With HSE12, we obtain for Zn₃N₂ in P6₃/mmc a calculated electronic band gap of 0.97 eV. Experimentally, Zn3N2 (cubic anti-bixbyite, Ia-3) has a band gap of 1.2 eV (film, optical transmittance and reflectance).